First-principles data

MoW<sub>2</sub>SnS<sub>8</sub> (P3m1), uniaxial strain ∥ [11-20]: -2% / GFN1-xTB (tight binding) (remark: doubtful: it relaxed to a cell whose proportions differ from the given one's by over 8%) / computed energy gap: 0.34 eV
Ti<sub>2</sub>BiNaO<sub>6</sub> (R3), uniaxial strain ∥ [0001]: +0.8% / PBEsol / computed energy gap: 2.73 eV; vs observed: unstrained Na0.5Bi0.5TiO3 (alloy, R3c): optical gap 3.03 eV (ceramic, direct-gap Tauc plot, UV-visible Tauc plot)
HfSiO4 (Cmmm) / PBE / computed energy gap: 1.93 eV; vs observed: HfSiO4 (amorphous): band gap 6.0 eV
Si<sub>2</sub>GeO<sub>6</sub> (C222), +1.6% axial strain along [100] at fixed cross-section / HSE06@PBE / computed energy gap: 6.30 eV
AlGaN<sub>2</sub> (P3m1), ε<sub>biax</sub> = -1% in the (0001) plane / HSE06@PBE / computed energy gap: 3.94 eV
AlInN<sub>2</sub> (P-6m2) / PBE0@PBE / computed energy gap: 2.56 eV; vs observed: Al0.5In0.5N (alloy, wurtzite, P63mc): optical gap 2.56 eV (film, sputtered on sapphire, degenerate n-type 10^20-10^21 cm-3, Burstein-Moss shifted)
InY<sub>3</sub>N<sub>4</sub> (R-3m), ε<sub>biax</sub> = -2.4% in the (0001) plane / r2SCAN / computed energy gap: 1.15 eV
rhombohedral perovskite AlLaO<sub>3</sub>, uniaxial strain ∥ [0001]: +2% / PBEsol / computed energy gap: 3.88 eV; vs observed: unstrained AlLaO3 (R-3c): band gap 5.6 eV (single crystal, optical measurement)
TaCuS<sub>3</sub> (Pnma), uniaxial strain ∥ [001]: -0.75% / GLLB-SC / computed energy gap: 0.94 eV; vs observed: TaCuS3 (Pnma): optical gap 1.0 eV (roughly, at an unstated temperature, by diffuse reflectance, on a powder)
NiCo<sub>2</sub>Si<sub>6</sub> (Immm), under an applied pressure of 15 GPa / LDA / computed energy gap: 0.00 eV
Ni<sub>4</sub>Pd<sub>3</sub>Ge<sub>4</sub>Si (I4mm), (001) plane strained biaxially by +2%, remaining dimensions unchanged / r2SCAN / computed energy gap: 0.00 eV
V<sub>2</sub>TaCN<sub>2</sub> (Amm2), (001) plane strained biaxially by -2.4%, remaining dimensions unchanged / r2SCAN / computed energy gap: 0.00 eV
TiO<sub>2</sub> (P3<sub>1</sub>21), uniaxial strain ∥ [11-20]: -0.5% / mBJ / computed energy gap: 4.34 eV; vs observed: unstrained TiO2 (phase not stated): band gap 3.0 eV (bulk)
AlScYN<sub>3</sub> (Imm2) / AM05 / computed energy gap: 0.42 eV
ZrTiGe2Si2 (F222), +1.5% biaxial strain in the (001) plane / PBE / computed energy gap: 0.00 eV
anatase-type SnO2 (I41/amd) / optB88-vdW / computed energy gap: 1.08 eV; vs observed: SnO2 (phase not stated): band gap 3.6 eV (bulk, approximate)